- SnPb5Ge6 [P-4m2, No. 115]: PET-OMAD-S (machine-learned potential) ΔH_f 0.23 eV/atom
- ordered W0.375Mo0.625N [Cm, No. 8]: PET-OMat-S (machine-learned potential) softest optical mode frequency at q = 0 (negative if unstable) -58.92 1/cm
- Pb2STe [R-3m]: DFT (LDA) G_H 33.11 GPa, Young's modulus (Voigt–Reuss–Hill average) 83.04 GPa, elastic constant C11 98.94 GPa, elastic constant C12 28.94 GPa, elastic constant C13 42.66 GPa
- MgCo6Ge3Si3 [P-6m2, No. 187]: PET-OMat-S (machine-learned potential) G_H 89.06 GPa, Young's modulus (Voigt–Reuss–Hill average) 226.5 GPa, elastic constant C11 267.9 GPa, elastic constant C12 97.03 GPa, elastic constant C13 91.85 GPa, elastic constant C33 415.3 GPa
- monoclinic GaAlO3 [C2/m], -3% biaxial strain in the (001) plane, other dimensions held: DFT-PBEsol electron effective mass 0.33 mₑ
- cadmium(II) chromate [I4_1/amd, No. 141]: MACE-MPA-0 (machine-learned potential) mean atomic volume 13.9 Å³ per atom; vs expt.: CdCrO4 (Cmcm): volume 14.29 Å³/atom (diffraction)
- Na2Bi2S3Te [Cm, No. 8]: PBE0@PBE calculated band gap E_g 2.34 eV
- KBiTi2O6 [Fm-3m, No. 225], at 6 GPa: GLLB-SC (remark: doubtful) hole effective mass (harmonic mean over directions) 1.612 mₑ
- C11b moly disilicide: DFT-PBE mean atomic volume 13.6 Å³ per atom; vs expt.: volume 13.42 Å³/atom (diffraction)
- rock-salt ZnTe [Fm-3m]: PET-OMAD-S (machine-learned potential) bulk modulus B 57 GPa; vs expt.: ZnTe (F-43m): bulk modulus 51 GPa
- h-boron nitride [P6_3/mmc, No. 194], under biaxial strain of +2% in the (0001) plane: GW (G₀W₀@LDA) calculated smallest valence-to-conduction band gap at the same k-point 4.763 eV; vs expt.: BN (hexagonal (layered), P63/mmc): smallest direct gap 6.42 eV (film, 300 K, photocurrent excitation spectroscopy)
- L-antimony(III) oxide fluoride: PET-OMat-S+D3(BJ) (machine-learned potential) mean atomic volume 16.5 Å³ per atom; vs expt.: volume 16.62 Å³/atom (diffraction)
- Ta3V8W [R3m, No. 160], under biaxial strain of -2.4% in the (0001) plane: DFT-PBE strain perpendicular to the (0001) plane 2.588 %
- AuGaO2 [P4mm, No. 99]: MS2 density of states within about 0.2 eV of the Fermi energy 0.408 states/eV per atom, average electron speed at the Fermi level 6.196 10⁵ m/s
- Fe13Sn3 [Pm-3m]: TPSS (remark: doubtful: it includes the strain energy of another functional's geometry) ΔH_f 0.02 eV/atom
- Mg2SnSiO6 [R3, No. 146], under biaxial strain of +0.75% in the (10-10) plane: MACE-MPA-0+D3(BJ) (machine-learned potential) mean atomic volume 10.2 Å³ per atom
- MnVO4 [Cmmm, No. 65]: PET-OMat-S (machine-learned potential) G_H 96.45 GPa, Young's modulus (Voigt–Reuss–Hill average) 249.8 GPa
- L10 CoPd, under biaxial strain of +2% in the (001) plane: DFT-PBEsol magnetic moment 1.13 μB/atom; vs expt.: unstrained CoPd (phase not stated): saturation moment per atom 1.16 μB
- TaNbN2 [P-3m1]: SevenNet-0 (machine-learned potential) mean atomic volume 11.0 Å³ per atom
- ScHO2 [R-3m]: GW (G₀W₀@PBE) calculated smallest valence-to-conduction band gap at the same k-point 6.819 eV
- InGa2Sb3 [I-4m2, No. 119], under biaxial strain of +1.2% in the (100) plane: DFT-r2SCAN (remark: without LO-TO splitting) maximum zone-center phonon frequency (no LO-TO splitting) 210 1/cm
- ordered W0.5Mo0.5Te2 [Pm, No. 6], under biaxial strain of -1% in the (001) plane: PBE+D3(BJ) density of states within about 0.4 eV of the Fermi energy 0.323 states/eV per atom, energy difference ΔE with respect to the unstrained lattice 2.111 meV/atom, half-trace of the in-plane stress tensor (compression negative) -1.326 GPa
- HfTlAlBi2 [P-4m2, No. 115], under biaxial strain of -2.4% in the (100) plane: rSCAN calculated band gap E_g 0.00 eV
- Sc2GaAlSe6 [R3]: DFT-PBEsol (remark: doubtful) mean clamped-ion dielectric constant 10.57, direction-averaged n(0) 3.251
- CaAgGaSb2 [P3m1, No. 156], under biaxial strain of -2% in the (0001) plane: PW91 density of states within about 0.2 eV of the Fermi energy 0.284 states/eV per atom
- Fe3B [Cmcm]: DFT-PBE density of states within about 0.2 eV of the Fermi energy 0.760 states/eV per atom, spin polarisation of the electronic states near the Fermi level -22.18 %, maximum local spin moment 2.353 μ_B
- ferroelectric LiNbO3 [R3c], +1.5% biaxial strain in the (0001) plane: DFT (LDA) strain perpendicular to the (0001) plane -0.920 %
- ZrCo6Ge6 [P6/mmm, No. 191]: DFT (LDA) density of states within about 0.4 eV of the Fermi energy 0.754 states/eV per atom
- ordered W0.75Mo0.25O3 [P4, No. 75]: PW91+U (remark: doubtful) hole effective mass (harmonic mean over directions) 2.511 mₑ
- AlBAs2 [R3m, No. 160]: PW91 mean atomic volume 18.7 Å³ per atom
- FeCoNi2B2 [Fmm2, No. 42]: DFT-PBEsol mean atomic volume 8.5 Å³ per atom
- wurtzite Si0.5Ge0.5 [P6_3mc, No. 186]: DFT-PBEsol G_H 57.13 GPa, Young's modulus (Voigt–Reuss–Hill average) 138.9 GPa, total energy with respect to the Cm structure 16.27 meV/atom